DFT results

[HSE06@PBE] InGa2AlP4 (P-4m2), +1.5% uniaxial strain along [001]: calculated VBM–CBM gap = 2.14 eV
[r²SCAN+D4] orthorhombic magnesium silicon arsenide (No. 33), fixed MgSiP2 cell: calculated minimum direct band gap = 1.856 eV; vs expt.: unstrained MgSiAs2 (I-42d): band gap = 1.83 eV
[DFT (LDA)] TiS2, sheet, on the lattice of HfS2: valence band maximum below the vacuum level = 6.24 eV
[DFT (PBEsol)] cubic SnHfSr2O6 (No. 225) (remark: without LO-TO splitting): highest optical phonon frequency at Γ = 841 cm-1